Computed values

tetragonal Al4InLa2Zn3 [P-4m2]; HSE06 (remark: without LO-TO splitting); highest phonon wavenumber at q = 0 (without LO–TO splitting) 334 cm^-1
monoclinic Bi2Se3 [P21/m]; HSE06; volume 33 A^3/atom; vs lab value: Bi2Se3 (R-3m): volume 28.38 Å³/atom (diffraction)
rhombohedral CTa2Te2 [R-3m], at the lattice parameters of Ta2CSe2; rVV10; density of states N(E) averaged over approximately E_F ± 0.2 eV 0.210 states/eV per atom
trigonal Hg3Se2Te [P3m1]; PBEsol (remark: without LO-TO splitting); highest phonon wavenumber at q = 0 (without LO–TO splitting) 170 cm^-1
BaSrCa4La2Ni2 [I4/mmm]; HSE06; volume 37 A^3/atom
cubic BaCdPt4 [F-43m], -2% equibiaxial strain in (001); r2SCAN; density 14.82 g/cc; average nearest-neighbor distance 2.830 Å; d_min(Ba–first shell) 3.181 Å; maximum distance from Ba to its first-shell neighbors 3.348 Å; out-of-plane strain normal to (001) 2.317 %
cubic F6YZr [Fm-3m]; r2SCAN (remark: without LO-TO splitting); highest phonon wavenumber at q = 0 (without LO–TO splitting) 530 cm^-1
tetragonal AgOScSe [P4/nmm]; PBEsol; heat of formation -1.8 eV/atom
trigonal Al2Fe7 [P-3m1]; r2SCAN+rVV10; density of states N(E) averaged over approximately E_F ± 0.2 eV 0.493 states/eV per atom; spin polarization near E_F -39.51 %; largest atomic spin magnetic moment 2.642 μ_B
Ti2C [P42/mnm], on the lattice of Zr2C; r2SCAN; average nearest-neighbor distance 2.266 Å; average distance from the Ti site to its 3 nearest neighbors 2.310 Å
La2O2Te [P-3m1]; HSE06; calculated energy gap 2.0 eV
orthorhombic Ca3Se4Sn [Cmmm]; HSE06; calculated E_g (direct) 2.448 eV